DFT results

crystal, space group, case, theory, remark, ΔHf [eV/atom], measured
cubic cesium lead bromide, -, -, GGA-PBE, -, -1.40, -
Ti₂NbHfO₈, Cmmm, -, TPSS, doubtful: it includes the strain energy of another functional's geometry, -2.98, -
HfTiO4, P-421m, -, AM05, -, -3.21, "HfTiO4 (orthorhombic alpha-PbO2 type, disordered, Pbcn): formation enthalpy = -2034 kJ/mol (powder, 298 K, oxide-melt solution calorimetry with tabulated oxide enthalpies)"
B2 GaNi, Pm3̄m, -, MACE-MPA-0 (machine-learned potential), -, -0.37, "formation enthalpy = -89.7 kJ/mol (give or take 0.02, by high-temperature direct synthesis calorimetry)"
AlYLa₂O₆, P4/mmm, -, LDA, doubtful: it includes the strain energy of another functional's geometry, -3.40, -
magnesium alanate, P3̄m1, -, LDA, -, -0.09, "formation enthalpy = -70.6 kJ/mol (powder, 298.15 K, calorimetry)"
tetragonal CaTiO3, I4/mcm, -, r²SCAN, -, -3.47, "CaTiO3 (perovskite, orthorhombic, Pnma): formation enthalpy = -1661 kJ/mol (298 K)"
TiHf₃N₄, Cmmm, -, GGA-PBE, -, -1.87, -
AlAgB₄C₄, P2/m, -, GGA-PBE, -, 0.05, -
MoW₃Ta₂C₆, Cm, -, GGA-PBE, doubtful: it includes the strain energy of another functional's geometry, -0.21, -
ZnHgS₂, P3m1, -, r2SCAN+D3(BJ), doubtful: it includes the strain energy of another functional's geometry, -0.62, -
double perovskite MoCoBa₂O₆, -, -, GGA-PBE, -, -2.24, -
MgZn4S5, I-4, -, PBEsol+D3(BJ), doubtful: it includes the strain energy of another functional's geometry, -0.99, -
Ag₅In₃O₄, C2/m, -, r²SCAN, doubtful: it relaxed to a cell whose proportions differ from the given one's by over 8%, -0.39, -
Al₃YLa₂O₉, P3̄m1, -, revPBE, doubtful: it includes the strain energy of another functional's geometry, -3.06, -
Al₆Ir, I4/mmm, -, GGA-PBEsol, -, -0.26, -
MgHgH3F, Amm2, -, r²SCAN, -, -0.59, -
HfTaN2, P-3m1, -, r²SCAN, doubtful: it includes the strain energy of another functional's geometry, -1.21, -
CdLi₂SiSe₄, I4̄, -, GGA-PBEsol, -, -0.80, -
ZnPbTe₂, P3m1, -, PET-MAD-S 1.6 (machine-learned potential), doubtful: it relaxed to a cell whose proportions differ from the given one's by over 8%, -0.38, -
LiAgSe, P4/mmm, -, GGA-PBEsol, -, -0.39, -
AlTaN, P4/nmm, -, PET-OMat-S (machine-learned potential), -, -0.61, -
HgSrCl₃, R3c, -, r²SCAN, -, -1.75, -
TiCu₂Li₂S₄, I4̄2m, -, PET-OMat-S (machine-learned potential), -, -0.92, -
InGaAlSb3, Cm, -, GGA-PBEsol, -, -0.09, -
WMo₃Te₈, Imm2, -, MACE-MPA-0 (machine-learned potential), doubtful: it includes the strain energy of another functional's geometry, -0.25, -
Ti₂PbBaO₆, P4/mmm, -, SCAN, doubtful: it includes the strain energy of another functional's geometry, -3.01, -
SnY₂CuS₆, P6̄m2, -, PET-OMat-S (machine-learned potential), -, -1.02, -
ZnCd₂Mg₃Se₆, P1, "50% unlike-species pairs, P1 ordering", LDA, doubtful: it includes the strain energy of another functional's geometry, -0.90, -
TiMoCo6, P4/mmm, -, GGA-PBEsol, -, -0.21, -
CdMg₂Cu₃P₄, P4̄2m, -, PET-OMat-S (machine-learned potential), -, -0.08, -
Ga₈Se₅S₃, Cm, -, r2SCAN+rVV10, doubtful: it includes the strain energy of another functional's geometry, -0.72, -